compound, space group, case, experimental value, functional, remark, result
Fe5Pt4Ni, Pmmm, +1.2% biaxial strain in the (001) plane, -, GGA-PBEsol, -, lattice parameter a 2.695 Å; lattice parameter b 3.720 Å; c-axis length 13.14 Å; density ρ 14.10 g/cm3; average nearest-neighbor distance 2.568 Å; shortest Ni nearest-neighbour distance 2.524 Å
Ca2Sb2SeSr2, I4/mmm, -, -, r²SCAN, -, E_form -1.45 eV/atom
C5H13O3P, P21/c, -, -, rMS-RPBEl, -, electron band mass 0.93 m_e
NbTe5W, P2_1/m, -, -, TM, -, theoretical E_gap 0.00 eV
AlInN4Sc2, P2/m, -, -, r²SCAN, -, theoretical E_gap 1.80 eV
Au4Sn, I4/m, -, -, r2SCAN+SOC, -, E_form 0.01 eV/atom
BaGa2GeO6, R-3, -, -, GGA-PBEsol, -, bulk modulus B_0 112 GPa
Cu2MgNb, Fm-3m, -, -, GGA-PBEsol, -, atomic volume 14.6 A^3/atom
Be2Pb5S5Se2, Cm, -, -, r²SCAN, -, density ρ 6.100 g/cm3; average nearest-neighbor distance 2.483 Å; lattice parameter a 18.34 Å; lattice parameter b 3.892 Å; c-axis length 11.00 Å; lattice parameter β (conventional cell) 107.8 degrees
MnSn6, Cmcm, -, -, GGA-PBEsol, -, atomic volume 24.0 A^3/atom
Cu2PbSeSnTe3, Ama2, lattice parameters set to Cu2CdSnSeTe3 values, -, r²SCAN, -, average nearest-neighbor distance 2.573 Å; mean bond length between the Pb site and its 4 nearest neighbours 3.020 Å
In3N7Sc4, I4/mmm, under 3 GPa pressure, -, HSE, -, R at 589 nm 24.61 %; real refractive index (589 nm) 2.969; extinction coefficient κ (λ = 589 nm) 0.023; real refractive index (193 nm) 2.572; extinction coefficient κ (λ = 193 nm) 1.899
PbSn4Te5, I4/m, -, -, PET-OMat-S (machine-learned potential), without LO-TO splitting, highest optical phonon frequency at Γ 100 1/cm
Nb2MoSe4Te2, P3m1, -0.5% uniaxial strain along [1-100], -, rev-vdW-DF2, -, density of states N(E) averaged over approximately E_F ± 0.2 eV 0.829 states/eV per atom; strain energy 0.254 meV atom⁻¹; uniaxial stress (tension positive) -0.558 GPa
Fe2Ni2Pt3, Imm2, under 15 GPa pressure, -, GGA-PBEsol, -, atomic volume 12.1 A^3/atom
GaMnNi6, P-6m2, -, -, HISS, -, atomic volume 11.9 A^3/atom
Hf2N, P42/mnm, -, -, rev-vdW-DF2, -, E_form -1.38 eV/atom
Cd5Hg2S7, I-4m2, lattice parameters set to Hg2Zn5S7 values, -, DD-r2SCANH+SOC, -, theoretical minimum direct band gap 2.041 eV
Ba10N4S3Se, P1, -, -, HSE, -, bulk modulus B_0 32 GPa
As2BiTe3, P-3m1, -, -, r2SCAN+D3(BJ), -, lattice parameter a 4.151 Å; c-axis length 23.24 Å; density ρ 7.100 g/cm3; average nearest-neighbor distance 2.901 Å; shortest Te nearest-neighbour distance 2.839 Å; distance from tellurium to the furthest atom in its first coordination sphere 3.225 Å
LuOSn, P4/nmm, -, -, GGA-PBEsol, -, lattice parameter a 3.863 Å; c-axis length 7.525 Å; density ρ 9.160 g/cm3; average nearest-neighbor distance 2.465 Å
B2 HfRu, Pm-3m, "ε_[111] = +1.5%, uniaxial", unstrained HfRu (Pm-3m): a = 3.233 Å (diffraction), r²SCAN, -, lattice parameter a 3.231 Å; density ρ 13.77 g/cm3; average nearest-neighbor distance 2.786 Å; shortest Hf nearest-neighbour distance 2.786 Å; distance from hafnium to the furthest atom in its first coordination sphere 2.835 Å; average transverse strain -0.470 %
NO2YZr, I2_12_12_1, under 8 GPa pressure, -, GGA-PBEsol, -, atomic volume 12.6 A^3/atom
BiSc4Se3, I4/mmm, -, -, HSE, -, theoretical E_gap 0.00 eV
TeS, P1, at 1.5 GPa, -, GGA-PBEsol, -, theoretical minimum direct band gap 0.491 eV
Mo3Zr4, C2/m, -, -, PET-OMat-S (machine-learned potential), -, E_form 0.01 eV/atom
CaCuLaSSe2, Cmcm, -, -, PET-MAD-S 1.6 (machine-learned potential), -, Hill shear modulus 26.03 GPa; polycrystalline Young's modulus (Hill) 67.00 GPa; Poisson's ratio (Voigt–Reuss–Hill average) 0.287; longitudinal sound speed in the polycrystalline material 4.183 km/s; shear sound speed (polycrystalline) 2.286 km/s; Debye temperature (elastic) 263.0 K
CGe3Pb8, P3m1, -, -, GGA-PBEsol, -, theoretical E_gap 0.00 eV
Cu2Se4Si, I-42m, -, -, SevenNet-0 (machine-learned potential), -, atomic volume 22.8 A^3/atom
Au2IrMg3, P4/mmm, -, -, r²SCAN, -, atomic volume 16.5 A^3/atom
CaCu4O6Pb, P2_1/m, -, -, r2SCAN+rVV10, -, E_form -1.19 eV/atom
Cd2Cu4GeS8Si, Amm2, lattice parameters set to Cu4Zn2SiGeS8 values, -, DFT-LDA, -, m_h* (harmonic average over directions) 0.433 m_e